First-principles data

Within HSEsol, a (1 1 0) slab of Y2RuNi intermetallic (space group Fm-3m) (9.5 Å thick) (remark: doubtful: it includes the strain energy of another functional's geometry) is found to have an E_surf of 1.54 J m⁻².

Within DFT (PBEsol), a Cd substitutional on Si (Cd_Si) in C54 titanium disilicide (6.25% Cd-doped) is found to have a density of states within about 0.4 eV of the Fermi energy of 0.450 states/eV per atom.

Within HSE06 hybrid DFT, the scandium aluminum oxide Sc3AlO6 (space group Cmc2_1) is found to have a lattice constant a of 8.256 Å, a cell parameter along the b axis of 10.39 Å and a c-axis lattice parameter of 5.055 Å.

A (0 1 0) slab of rubidium beryllium chloride RbBeCl3 (space group Cmc2_1) (20.6 Å thick) was studied in MS2, where its E_vac − E_CBM equals 1.23 eV.

the rubidium beryllium fluoride RbBe2F5 (space group C2) was studied in HSE06 hybrid DFT, where its calculated largest eigenvalue gap in the neighborhood of the Fermi level equals 9.312 eV and its calculated ε(lowest unoccupied) − ε(highest occupied) equals 9.312 eV.

Ga2AlB2As5 (space group Cm) was studied in HSE06 hybrid DFT, where its lattice constant a equals 19.76 Å, its cell parameter along the b axis equals 3.731 Å, its c-axis lattice parameter equals 5.297 Å, its mass per unit volume equals 4.965 g/cm³, its average nearest-neighbor distance ⟨dNN⟩ equals 2.215 Å and its conventional-cell β equals 105.5 °.

Within evGW@r²SCAN, LiAlO2 (space group R3m) is found to have a calculated electronic band gap of 5.53 eV.

Within DFT-LDA, an In substitutional on Sn (In_Sn) (site 1 of 3) in Si4GeSn3 (space group P3m1) (16.7% In-doped) is found to have a density of states within about 0.4 eV of the Fermi energy of 0.155 states/eV per atom.

A N substitutional on O (N_O) in potassium scandium oxide KScO2 (space group P6_3/mmc) (1 out of 16) was studied in DFT (PBEsol), where its net spin magnetic moment per cell equals 1 μB and its maximum local spin moment equals 0.631 μB.

Within r²SCAN+D3(BJ), an As substitutional on S (As_S) (site 1 of 3) in HfSnS3Se (space group P-1) (1 out of 12) is found to have a lattice constant a of 3.677 Å, a cell parameter along the b axis of 6.373 Å, a c-axis lattice parameter of 12.60 Å, an average bond length at the dopant site (3 nearest neighbors) of 2.706 Å and a relative change in volume per atom of 0.480 %.

A (11-20) slab of CoCuSnBi intermetallic (space group P3m1) (6.1 Å thick) was studied in r2SCAN meta-GGA, where its E_surf equals 1.05 J m⁻².

ScTaAu8 (space group P4/m) was studied in MACE-MPA-0 (machine-learned potential), where its shear modulus (VRH average) equals 35.53 GPa, its E_Hill equals 98.72 GPa, its max. Γ phonon freq. (computed cell) equals 194.3 cm-1, its TaAu4–ScAu4 mixing energy (I4/m endmembers as reference) equals -3.406 meV/atom, its Voigt-Reuss-Hill Poisson ratio ν_VRH equals 0.389 and its isotropic aggregate VP equals 3.417 km s⁻¹.

A neutral Cr vacancy defect (Vac_Cr) (site 1 of 2) in strontium yttrium chromium oxide SrYCr2O8 (space group I-4m2) (36-atom host supercell, chemical potentials taken from the elemental phases) was studied in r2SCAN meta-GGA (remark: doubtful: it includes the strain energy of another functional's geometry), where its defect formation enthalpy ΔHf equals 12.25 eV.

The (001) surface of Zr2Ti3C5 (space group Immm) (7.9 Å film) was studied in DFT (PBEsol), where its workfunction equals 3.42 eV.

Within DFT-LDA, the (100) surface of Li2BaSiTe4 (space group I-42m) (7.5 Å film) (remark: doubtful: it includes the strain energy of another functional's geometry) is found to have an E_surf of 0.40 J m⁻².

A neutral Zn-on-Pd antisite (Zn_Pd) (next to 4 Cu, 6 Pd and 4 Zn) in Pd3CuZn2 intermetallic (space group P4/mmm) (24-atom host supercell) was studied in SCAN, where its density of states within about 0.4 eV of the Fermi energy equals 0.320 states/eV per atom.

Within SevenNet-0 (machine-learned potential), a H substitutional on F (H_F) (site 1 of 2) in Cd4OF6 (space group P4_2/nmc) (1 out of 24) is found to have a ΔE_sub of 4.17 eV.

A neutral Ga-on-Se antisite (Ga_Se) (site 1 of 3) in InGa3Se3S (space group R3m) (32-atom host supercell) was studied in rVV10 (remark: doubtful: the moment doesn't fit the electron count, so bands are partly filled on this k-mesh), where its net spin magnetic moment per cell equals 0.630 μB and its maximum local spin moment equals 0.109 μB.

An As substitutional on Se (As_Se) (site 1 of 3) in HfZrSe3Te (space group P-3m1) (1 out of 18) was studied in HSE06+D3(BJ), where its density of states within about 0.4 eV of the Fermi energy equals 0.132 states/eV per atom.

Within DFT-LDA, a freestanding sheet of Mo5Se8Te2 (space group Cm) (1 layer thick) is found to have an E_vac − E_CBM of 3.92 eV.

Within r²SCAN+D3(BJ), a neutral S self-interstitial (S_i) in CsVS2O8 (space group P-3) (36-atom host supercell, chemical potentials taken from the elemental phases) (remark: doubtful: it includes the strain energy of another functional's geometry) is found to have a defect formation enthalpy ΔHf of 2.40 eV.

LuPo (lutetium polonide) (space group Fm-3m) was studied in PET-MAD-S 1.6 (machine-learned potential), where its cell volume per atom equals 29.9 Å3/atom. In the lab, LuPo (Fm-3m) shows a volume of 29.20 Å³/atom (diffraction).

Fe3CoNi3 (space group R3m) was studied in DFT (PBEsol) (remark: without LO-TO splitting), where its highest phonon wavenumber at q = 0 (without LO–TO splitting) equals 321 cm-1.

Within PET-OMat-S (machine-learned potential), a neutral Pt vacancy defect (Vac_Pt) (next to 4 Pt and 8 Rh) in Rh2Pt3 intermetallic (space group I4/mmm) (rhodium-rich, 45 atoms/cell) is found to have a defect formation enthalpy ΔHf of 1.32 eV.

Ge substituting for Al (5-fold site) in CaPt4Al6 (space group P-6m2) (1 in 18) was studied in HSE06 hybrid DFT, where its ΔE_sub equals 0.92 eV.

A freestanding sheet of zirconium niobium telluride ZrNbTe4 (space group C2/m) (1 layer thick) was studied in HSEsol, where its calculated electronic band gap equals 0.00 eV.

Within DFT (PBEsol), P substituting for As in RuPdAs (space group F-43m) (1 in 16) is found to have a density of states within about 0.4 eV of the Fermi energy of 0.484 states/eV per atom.

Within vdW-DF2, TaNiRh intermetallic (space group C2) (remark: doubtful: the cell and its end members may not have kept one structure) is found to have a TaRh2–TaNi2 mixing energy (Immm endmembers as reference) of -34.61 meV/atom.

Rh2NiAl intermetallic (space group Fm-3m) was studied in r2SCAN meta-GGA, where its cell volume per atom equals 12.9 Å3/atom.

Within HSE06+D3(BJ), Zr2NbTe6 (space group C2/m) is found to have a density of states within about 0.2 eV of the Fermi energy of 0.389 states/eV per atom.

Within DFT-LDA, YZrZn6 intermetallic (space group P-6m2) is found to have a density of states within about 0.4 eV of the Fermi energy of 0.452 states/eV per atom.

Within DFT (PBEsol), a (1 1 0) slab of TiRhCoSn intermetallic (space group F-43m) (4.4 Å thick) (remark: not the ground state) is found to have an average nearest-neighbor distance ⟨dNN⟩ of 2.367 Å, a film thickness (nucleus to nucleus) of 2.710 Å and a shortest interatomic contact of 2.202 Å.